DFT results

When α-PbO2-type TiO2 is calculated with r2SCAN, the band gap pressure coefficient is 13.3 meV/GPa, the calculated dE_g/d ln V is -3.04 eV, the calculated hydrostatic deformation potential of the lowest direct gap (dE/d ln V) is -3.28 eV and the bulk modulus (K) is 228 GPa. In experiments on TiO2 (Pbcn), the bulk modulus is 206 GPa (quasi-hydrostatic compression in a laser-heated diamond anvil cell). In experiments on TiO2 (rutile, P42/mnm), the pressure slope of the gap is 11.9 meV/GPa (298 K, indirect edge, wavelength-modulated absorption). When LuGd7O12 [I2_12_12_1, #24] is calculated with r2SCAN, the band gap pressure coefficient is 9.4 meV/GPa, the calculated dE_g/d ln V is -1.36 eV, the calculated hydrostatic deformation potential of the lowest direct gap (dE/d ln V) is -1.84 eV, the log-log slope of magnetic moment versus volume is 0.02 and the bulk modulus (K) is 144 GPa. We ran r2SCAN on Tm3Au3Sb4 [I-43d] (remark: 4f levels left out) and found that its band gap pressure coefficient is -3.8 meV/GPa, its calculated dE_g/d ln V is 0.35 eV, its calculated hydrostatic deformation potential of the lowest direct gap (dE/d ln V) is -1.16 eV and its bulk modulus (K) is 90.4 GPa. We ran r2SCAN+rVV10 on IrCs2Cl6 [Fm-3m, #225] and found that its band gap pressure coefficient is -64.5 meV/GPa, its calculated dE_g/d ln V is 1.03 eV, its calculated hydrostatic deformation potential of the lowest direct gap (dE/d ln V) is 0.61 eV, its log-log slope of magnetic moment versus volume is 0.12 and its bulk modulus (K) is 16.0 GPa. We ran r2SCAN+U on mullite-type Mn2NdO5 (remark: 4f levels left out; 4f moments left out) and found that its band gap pressure coefficient is 4.5 meV/GPa, its calculated dE_g/d ln V is -0.73 eV, its calculated hydrostatic deformation potential of the lowest direct gap (dE/d ln V) is -0.76 eV, its log-log slope of magnetic moment versus volume is 0.32 and its bulk modulus (K) is 164 GPa. We ran r2SCAN+rVV10 on Cs2Hg3I8·H2O [Cm, #8] and found that its band gap pressure coefficient is -74.0 meV/GPa, its calculated dE_g/d ln V is 0.92 eV, its calculated hydrostatic deformation potential of the lowest direct gap (dE/d ln V) is 0.92 eV and its bulk modulus (K) is 12.4 GPa. When Cu3TaTe2Se2 [Cmm2] is calculated with r2SCAN+rVV10, the band gap pressure coefficient is -35.4 meV/GPa, the calculated dE_g/d ln V is 1.41 eV, the calculated hydrostatic deformation potential of the lowest direct gap (dE/d ln V) is 1.82 eV and the bulk modulus (K) is 39.7 GPa. When Ba3GeS5 [I4/mcm] is calculated with r2SCAN+rVV10, the band gap pressure coefficient is -4.2 meV/GPa, the calculated dE_g/d ln V is 0.18 eV, the calculated hydrostatic deformation potential of the lowest direct gap (dE/d ln V) is 0.18 eV and the bulk modulus (K) is 43.8 GPa. We ran r2SCAN+rVV10 on ScAuSrTe3 [Cmcm, #63] and found that its band gap pressure coefficient is -31.0 meV/GPa, its calculated dE_g/d ln V is 1.44 eV, its calculated hydrostatic deformation potential of the lowest direct gap (dE/d ln V) is 1.31 eV and its bulk modulus (K) is 46.3 GPa. We ran r2SCAN on LaSiF7 [P21/m] and found that its band gap pressure coefficient is 62.0 meV/GPa, its calculated dE_g/d ln V is -4.99 eV, its calculated hydrostatic deformation potential of the lowest direct gap (dE/d ln V) is -4.99 eV and its bulk modulus (K) is 80.5 GPa. When AgCrF6 [P-1] is calculated with r2SCAN+U, the band gap pressure coefficient is -12.1 meV/GPa, the calculated dE_g/d ln V is 0.35 eV, the calculated hydrostatic deformation potential of the lowest direct gap (dE/d ln V) is 0.16 eV, the log-log slope of magnetic moment versus volume is -0.10 and the bulk modulus (K) is 28.7 GPa. When Li9NS3 [Pm-3m, #221] is calculated with r2SCAN, the band gap pressure coefficient is -2.0 meV/GPa, the calculated dE_g/d ln V is 0.10 eV, the calculated hydrostatic deformation potential of the lowest direct gap (dE/d ln V) is 0.10 eV and the bulk modulus (K) is 50.0 GPa.